Simulation summary

compound & symmetry & system & measured & functional & remark & result \\
\hline
ordered In$_{0.5}$Ga$_{0.5}$P$_{0.5}$Sb$_{0.5}$ & #25 & - & - & GW (G0W0@r2SCAN) & - & theoretical energy gap 0.58 eV \\
Cu$_{2}$CdSnSTe$_{3}$ & #8 & at 2 GPa & - & MACE-MPA-0 (machine-learned potential) & - & lowest Γ-point phonon frequency excluding acoustic modes (imaginary reported as negative) 41.70 1/cm \\
SnPb$_{5}$C$_{2}$ & #82 & - & - & PBEsol & - & volume 27.2 Å³/atom \\
ZrPtAl & #189 & - & - & WC & doubtful: it relaxed to a cell whose proportions differ from the given one's by over 8% & volume 17.6 Å³/atom \\
CdZn5S6 & P-4m2 & - & - & r2SCAN & - & lowest Γ-point phonon frequency excluding acoustic modes (imaginary reported as negative) 47.35 1/cm; average κ$_{L}$ at 300 K 13.91 W/m-K; lattice thermal conductivity perpendicular to the c axis at 300 K 15.71 W/m-K; lattice thermal conductivity in the c direction at 300 K 10.32 W/m-K; isotropic average of the lattice thermal conductivity tensor at 300 K in the absence of isotopic disorder 14.78 W/m-K \\
Ti2Rh & I4/mmm & -3% uniaxial strain along [001], other dimensions held & - & revTPSS & - & mean density of states in a window of roughly ±0.2 eV centred on E$_{F}$ 0.457 states/eV per atom; average electron speed at the Fermi level 4.183 10⁵ m/s; strain-induced change in total energy 14.49 meV per atom; uniaxial stress (tension positive) -8.667 GPa \\
Hf2Ti2SSe7 & P3m1 & +2% biaxial strain in the (0001) plane & - & HSE06+D3(BJ) & - & volume 22.4 Å³/atom \\
Zr8In & I4/mmm & on the lattice of Ti8In & - & PET-OMat-S (machine-learned potential) & without LO-TO splitting & highest optical phonon frequency at Γ 245 1/cm \\
Ti$_{4}$Cr & #87 & - & - & CHGNet 0.3.0 (machine-learned potential) & - & lowest Γ-point phonon frequency excluding acoustic modes (imaginary reported as negative) 94.57 1/cm \\
Ba4ZnAl & P4/mmm & - & - & WC & - & theoretical energy gap 0.00 eV \\
HfCuAg & #107 & - & - & BEEF-vdW & - & formation energy from the elements 0.00 eV/atom \\
MgO2 & Pa-3 & +3% uniaxial strain along [001], other dimensions held & - & HSE06 & - & lowest Γ-point phonon frequency excluding acoustic modes (imaginary reported as negative) 222.0 1/cm \\
CaCd$_{4}$Se$_{4}$Te & #8 & - & - & PBEsol & - & formation energy from the elements -0.72 eV/atom \\
SrCaZnAs$_{2}$ & #36 & - & - & PBEsol & - & formation energy from the elements -1.01 eV/atom \\
Ca$_{2}$TaO$_{3}$ & #12 & - & - & TASK & doubtful: a missing or small moment may come from starting with too little spin, or none & mean density of states in a window of roughly ±0.4 eV centred on E$_{F}$ 0.206 states/eV per atom \\
CsRb$_{2}$BiF$_{6}$ & #146 & - & - & HSEsol & without LO-TO splitting & highest optical phonon frequency at Γ 436 1/cm \\
ordered Hf$_{0.5}$Ti$_{0.5}$S$_{2}$ & #10 & - & - & vdW-DF & - & volume 23.0 Å³/atom \\
PtP$_{2}$ & #205 & at the lattice parameters of PtAs$_{2}$ & - & HSE06 & - & theoretical energy gap 0.89 eV \\
CuSn2GaO4 & C2/m & +3% uniaxial strain along [001] & - & HSE06 & - & volume 14.7 Å³/atom \\
Mg$_{2}$ScPd$_{2}$ & #12 & - & - & PBEsol & - & volume 17.3 Å³/atom \\
Ra2ScBiO6 & Fm-3m & - & - & PBEsol & - & lowest Γ-point phonon frequency excluding acoustic modes (imaginary reported as negative) 88.45 1/cm; one-third of the trace of the high-frequency dielectric tensor 5.358; zero-frequency electronic refractive index (directional average) 2.315; refractive index difference n$_{e}$ − n$_{o}$ 0.000 \\
In2AlGaS4 & P1 & - & - & r2SCAN & - & directionally averaged hole effective mass (harmonic mean) 0.570 mₑ; G$_{H}$ 23.28 GPa; Young's modulus (Voigt–Reuss–Hill average) 57.10 GPa; ν$_{VRH}$ 0.226; longitudinal acoustic velocity (polycrystalline average) 4.092 km s⁻¹ \\
LiScRhAs & #216 & - & - & PBEsol+DMFT & - & maximum long-time d-shell magnetic moment in the paramagnetic phase 0.000 Bohr magnetons; maximum short-time (τ = 0) d-shell moment 1.143 Bohr magnetons \\
Rb$_{2}$AgNbO$_{4}$ & #121 & at the lattice parameters of Rb$_{2}$KNbO$_{4}$ & - & HSE06 & - & theoretical energy gap 3.23 eV \\
Ta$_{5}$Cr & #123 & - & - & HSEsol & without LO-TO splitting & highest optical phonon frequency at Γ 239 1/cm \\
Co$_{3}$Ni & #221 & at 3 GPa & - & r2SCAN & - & magnetic moment 1.56 μB per atom \\
CsRbK2Au2P2 & Pm & - & - & PBEsol & doubtful & one-third of the trace of the high-frequency dielectric tensor 7.137; zero-frequency electronic refractive index (directional average) 2.671 \\
ordered In$_{0.5}$Al$_{0.5}$N & #26 & (010) biaxial strain, ε = -1.6% & - & PBEsol & - & strain-induced change in total energy 6.341 meV per atom; mean biaxial stress (tension positive) -4.962 GPa \\
Ta$_{3}$Zr$_{5}$ & #123 & - & - & AM05 & - & formation energy from the elements 0.15 eV/atom \\
As$_{2}$SO$_{6}$ & #15 & - & As2SO6 (P21212): volume 14.31 Å³/atom (diffraction) & PBEsol & doubtful: two programs disagree under PBEsol & volume 13.5 Å³/atom \\
AuBSe$_{2}$ & #122 & - & - & WC & - & formation energy from the elements 0.11 eV/atom \\
Co$_{2}$HfSi$_{2}$ & #139 & (100) biaxial strain, ε = -1.5% & - & HSE06 & - & mean density of states in a window of roughly ±0.2 eV centred on E$_{F}$ 0.283 states/eV per atom; strain-induced change in total energy 7.217 meV per atom; mean biaxial stress (tension positive) -6.264 GPa \\